Simulation summary

At the HSE06 hybrid DFT level, ZrTa3 (space group Fm-3m) shows an average volume per atom of 19.1 A^3/atom.
According to DFT (PBEsol), ordered Ge0.5Sn0.25Si0.25O2 (space group Pmmm) has an average volume per atom of 9.8 A^3/atom.
According to DFT (PBEsol), ordered Sb2Se0.5Te2.5 (space group Imm2) (external pressure of 4.5 GPa) (remark: doubtful: it relaxed to a cell whose proportions differ from the given one's by over 8%) has an average volume per atom of 27.4 A^3/atom.
At the AM05 level, Ca3TaO6 (space group C2/m) (+4.5% biaxial strain in the (100) plane) shows an average volume per atom of 14.2 A^3/atom.
At the DFT (PBEsol) level, KNaBeGeCl6 (space group R3) shows an average volume per atom of 27.4 A^3/atom.
According to GAM, ordered Cd0.8Hg0.2Se0.4Te0.6 (space group R3m) (external pressure of 4 GPa) has an average volume per atom of 32.4 A^3/atom.
At the r2SCAN meta-GGA level, LuV4Cu3O12 (space group Im-3) shows an average volume per atom of 9.6 A^3/atom.
According to rVV10, C4N5S3 (space group P-1) (at 4 GPa) has an average volume per atom of 11.9 A^3/atom. As measured, C4N5S3 (P-1) at ambient pressure has a volume of 13.91 Å³/atom (293 K, diffraction).
According to rev-vdW-DF2, ordered Hf0.5Zr0.5Se1.5Te0.5 (space group Pm) has an average volume per atom of 26.4 A^3/atom.
According to r2SCAN+rVV10, MoZn (space group I4/mmm) (-2% isotropic strain within the (100) plane) has an average volume per atom of 14.3 A^3/atom.
According to DFT-LDA, ScOs2Ge2 (space group I4/mmm) has an average volume per atom of 16.4 A^3/atom.
At the HSE06 hybrid DFT level, TaAu3 (space group Pmmn) shows an average volume per atom of 17.2 A^3/atom.
At the HSE06+D3 level, RnF3 (space group P2_1/c) shows an average volume per atom of 20.4 A^3/atom.
According to HSE06 hybrid DFT, ordered KSbS0.5Se1.5 (space group P1) (external pressure of 2 GPa) has an average volume per atom of 29.8 A^3/atom.
At the HSE06 hybrid DFT level, CsPbBr3 (space group P4/mbm) (-3% uniaxial strain along [100]) shows an average volume per atom of 40.9 A^3/atom. Experiment gives unstrained CsPbBr3 (Pnma) a volume of 39.83 Å³/atom (diffraction).
According to r2SCAN meta-GGA, vacancy-ordered double perovskite cesium platinum iodide (+0.75% isotropic strain within the (111) plane) has an average volume per atom of 43.5 A^3/atom. When unstrained Cs2PtI6 (Fm-3m) is measured, the volume is 40.73 Å³/atom (diffraction).
According to HSE06 hybrid DFT, CoPt (space group Pnma) has an average volume per atom of 14.2 A^3/atom. As measured, CoPt (P4/mmm) has a volume of 13.34 Å³/atom (diffraction).
According to DFT-LDA, xenon (space group Fm-3m) has an average volume per atom of 50.0 A^3/atom.
According to DFT (PBEsol), LiBGeS4 (space group C2) has an average volume per atom of 20.4 A^3/atom.
At the SevenNet-0 (machine-learned potential) level, K2NaUF6 (space group Fm-3m) shows an average volume per atom of 19.2 A^3/atom.
According to r2SCAN meta-GGA, BeCaO2 (space group I-42d) (+1% isotropic strain within the (001) plane) has an average volume per atom of 10.2 A^3/atom.
At the DFT (PBEsol) level, Sr2YScCu4Zn4 (space group C2/m) shows an average volume per atom of 19.9 A^3/atom.
At the r2SCAN meta-GGA level, Ti2NbWC3 (space group Cm) (+1.2% isotropic strain within the (001) plane) shows an average volume per atom of 11.9 A^3/atom.
According to DFT (PBEsol), Pb4HgTe5 (space group I4/mmm) (-1% isotropic strain within the (001) plane) has an average volume per atom of 31.7 A^3/atom.
At the r2SCAN meta-GGA level, Y2Cr2C3 (space group C2/m) (-1% biaxial strain in the (001) plane) shows an average volume per atom of 13.2 A^3/atom.
According to PET-MAD-S 1.6 (machine-learned potential), Ca3Cu2O5 (space group Immm) has an average volume per atom of 12.1 A^3/atom.
At the MACE-MPA-0 (machine-learned potential) level, FeB4 (space group Pnnm) shows an average volume per atom of 7.0 A^3/atom. In experiments on it, the volume is 7.28 Å³/atom (diffraction).
According to r2SCAN meta-GGA, C38-type manganese aluminum germanide (-0.5% [100] uniaxial strain) (remark: doubtful) has an average volume per atom of 14.8 A^3/atom. In experiments on unstrained MnAlGe (P4/nmm), the volume is 15.15 Å³/atom (diffraction).
According to r2SCAN meta-GGA, FrCsPtH2 (space group P4/mmm) has an average volume per atom of 27.1 A^3/atom.
At the rVV10 level, nitrosyl chloride (space group Pnma) (external pressure of 1 GPa) shows an average volume per atom of 16.8 A^3/atom.
According to BEEF-vdW, In6AlSb7 (space group R3m) (+1.5% uniaxial strain along [1-100]) has an average volume per atom of 36.6 A^3/atom.
At the DFT (PBEsol) level, PbSi3CGe3 (space group P3m1) shows an average volume per atom of 20.5 A^3/atom.